Computed values

| Compound | Symmetry | System | Theory | Remark | Result | observed |
|---|---|---|---|---|---|---|
| BeTe | F-43m | +0.8% biaxial strain in the (111) plane | GGA-PBEsol | - | hole effective mass (harmonic mean over directions) 0.287 m_e; strain energy per atom 1.237 meV/atom; average in-plane stress (tensile positive) 1.110 GPa | - |
| Hf<sub>3</sub>PdSi<sub>3</sub> | C2/m | - | MACE-MPA-0 (machine-learned potential) | - | G<sub>VRH</sub> 81.60 GPa; Hill Young's modulus E<sub>H</sub> 209.2 GPa; Poisson's ratio (Hill) 0.282; longitudinal sound velocity v<sub>l</sub> (polycrystalline) 5.126 km/s; transverse wave speed c<sub>T</sub> in a polycrystalline solid 2.825 km/s; Θ<sub>D</sub> (elastic) 365.6 K | - |
| monoclinic Mo1 P2 Sb2 W1 | Cm | biaxially strained by +2.4% in the (001) plane, cell otherwise fixed | r²SCAN | - | average DOS within approximately ±0.2 eV of the Fermi level 0.212 states/eV per atom; strain energy per atom 21.45 meV/atom; average in-plane stress (tensile positive) 7.600 GPa | - |
| RuCrAs<sub>2</sub> | Pmc2<sub>1</sub> | - | HSE | - | average DOS within approximately ±0.2 eV of the Fermi level 0.273 states/eV per atom; spin polarisation near the Fermi level -43.77 %; largest on-site spin moment 3.054 Bohr magnetons | - |
| SrLaBiZrO<sub>6</sub> | R3 | - | BLYP | - | atomic volume 17.1 Å^3/atom | - |
| Ba<sub>2</sub>La<sub>2</sub>O<sub>5</sub> | P4/mmm | - | DD-PBE0 | - | theoretical band gap 3.78 eV | - |
| quartz-type germanium dioxide | - | - | r²SCAN | - | electron effective mass 0.41 m_e | - |
| silicon diselenide | P-3m1 | -3% [11-20] uniaxial strain, lateral dimensions fixed | rev-vdW-DF2 | - | strain energy per atom 10.53 meV/atom; uniaxial stress (tension positive) -5.302 GPa | - |
| HgInPSe | R3m | - | PET-OMat-S (machine-learned potential) | - | G<sub>VRH</sub> 21.87 GPa; Hill Young's modulus E<sub>H</sub> 56.97 GPa; single-crystal elastic constant C11 78.36 GPa; single-crystal elastic constant C12 28.61 GPa; single-crystal elastic constant C13 30.90 GPa; single-crystal elastic constant C33 97.75 GPa | - |
| SrTaH<sub>7</sub> | P2<sub>1</sub>/m | - | PET-MAD-S 1.6 (machine-learned potential) | - | lowest zone-center optical phonon frequency (negative if imaginary) -413.4 cm-1 | - |
| CoRhAu | P4/nmm | - | GGA-PBEsol | - | average DOS within approximately ±0.2 eV of the Fermi level 1.326 states/eV per atom; spin polarisation near the Fermi level -21.54 %; largest on-site spin moment 1.708 Bohr magnetons; orbital magnetic moment of the most magnetic element 0.061 Bohr magnetons | - |
| MgMn2SeTe2 | Immm | - | GGA-PBEsol | not the ground state | net spin moment 1.56 Bohr magnetons per atom | - |
| Ag<sub>2</sub>MnGaSe<sub>4</sub> | Fmm2 | - | HSE | - | theoretical band gap 0.00 eV | - |
| BaCu<sub>2</sub>O<sub>2</sub> | I4<sub>1</sub>/amd | +3% equibiaxial strain in (110) | HSE | - | a 5.738 Å; lattice parameter c 10.36 Å; density ρ 5.782 g/cm^3; mean nearest-neighbour distance 2.024 Å; shortest bond length from O to its first coordination sphere 1.851 Å; longest O bond length in the first coordination shell 1.851 Å | unstrained BaCu2O2 (I41/amd): a = 5.722, c = 10.064 Å (diffraction) |
| Ga<sub>2</sub>STe<sub>2</sub> | R-3m | fixed Sb<sub>2</sub>STe<sub>2</sub> cell | GAM | - | average DOS within approximately ±0.2 eV of the Fermi level 0.444 states/eV per atom | - |
| Ca<sub>3</sub>Ag<sub>2</sub>Ga | P4/mmm | +2% (100) biaxial strain, out-of-plane dimension fixed | r²SCAN | - | average DOS within approximately ±0.2 eV of the Fermi level 0.572 states/eV per atom; strain energy per atom 5.965 meV/atom; average in-plane stress (tensile positive) 1.850 GPa | - |
| Au<sub>7</sub>In<sub>2</sub>Ga<sub>2</sub> | C2/m | under 15 GPa | GGA-PBEsol | - | a 9.443 Å; cell parameter along the b axis 9.270 Å; lattice parameter c 4.813 Å; density ρ 15.81 g/cm^3; mean nearest-neighbour distance 2.623 Å; shortest bond length from Au to its first coordination sphere 2.518 Å | - |
| C<sub>8</sub>H<sub>6</sub>S<sub>2</sub> | P2<sub>1</sub>/c | -0.75% axial strain in the [001] direction | PET-OMat-S+D3(BJ) (machine-learned potential) | - | atomic volume 11.6 Å^3/atom | unstrained C8H6S2 (P21/c): volume = 11.00 Å³/atom (100 K, diffraction) |
| Mn4AgC2As | P-6m2 | - | GGA-PBEsol | - | lowest zone-center optical phonon frequency (negative if imaginary) 75.54 cm-1 | - |
| Mn3FeB3C | Pm | +2.4% biaxial strain in the (001) plane | HSE | doubtful: it relaxed to a cell whose proportions differ from the given one's by over 8% | average DOS within approximately ±0.2 eV of the Fermi level 0.226 states/eV per atom; spin polarisation near the Fermi level -17.20 %; largest on-site spin moment 3.508 Bohr magnetons; strain energy per atom 12.28 meV/atom; average in-plane stress (tensile positive) 8.727 GPa | - |
| TiNb2MoS8 | Imm2 | at 1 GPa | r2SCAN+D3(BJ) | - | average DOS within approximately ±0.4 eV of the Fermi level 0.610 states/eV per atom | - |
| Bi<sub>2</sub>TeO<sub>6</sub> | Aea2 | - | SevenNet-l3i5 (machine-learned potential) | - | atomic volume 14.1 Å^3/atom | - |
| FeCoGa | P3m1 | fixed FeCoAl cell | TASK | - | net spin moment 1.21 Bohr magnetons per atom | - |
| ZrSn3S5Te3 | P3m1 | at 1 GPa | HSE06+D3(BJ) | - | average DOS within approximately ±0.4 eV of the Fermi level 0.151 states/eV per atom | - |
| WCo<sub>7</sub> | Fm-3m | - | OFR2 | - | average DOS within approximately ±0.2 eV of the Fermi level 0.870 states/eV per atom; spin polarisation near the Fermi level -71.16 %; largest on-site spin moment 2.021 Bohr magnetons | - |
| CoPt2Cu2 | P-3m1 | - | DFT-LDA | doubtful | MAE per atom (> 0 for easy axis) 0.019 meV/atom; MAE per unit volume (positive for easy-axis anisotropy) 0.232 MJ/m³ | - |
| Mn<sub>3</sub>FeHg<sub>2</sub>Al<sub>2</sub> | Fmmm | - | HSE | doubtful | atomic volume 16.7 Å^3/atom | - |
| AuCd2InS4 | I-42m | - | r²SCAN | without LO-TO splitting | top zone-centre optical mode 309 cm-1 | - |
| MoCr<sub>2</sub>Ge | Ama2 | -3% equibiaxial strain in (010) | GGA-PBEsol | - | atomic volume 12.3 Å^3/atom | - |
| Y<sub>6</sub>ScInN<sub>8</sub> | P2/m | -1.6% axial strain in the [100] direction | evGW0@r2SCAN | - | theoretical smallest direct gap 1.071 eV | - |
| Rb2K2Zn2SiGe | Cm | Cm order with 67% unlike pairs | GGA-PBEsol | - | atomic volume 31.7 Å^3/atom | - |
| Ga<sub>2</sub>Al<sub>4</sub>P<sub>3</sub>As<sub>3</sub> | P3m1 | - | GGA-PBEsol | - | lowest zone-center optical phonon frequency (negative if imaginary) 44.06 cm-1 | - |